C9H8BrIOSe (P21): theory against experiment

Volume
- calculated, r²SCAN+rVV10: 13 Å³/atom
- measured: 13.95 Å³/atom (293 K, diffraction)